Within DFT (r2SCAN), SnGaIrCa (Cmc21, No. 36) (at 1 GPa) is found to have a volumetric change of -1.294 %. germanium (P63/mmc, No. 194) was studied in DFT-PBEsol, where its V/N equals 18.5 Å³/atom. As measured, Ge (Fd-3m) has a volume of 22.64 Å³/atom (298 K, diffraction).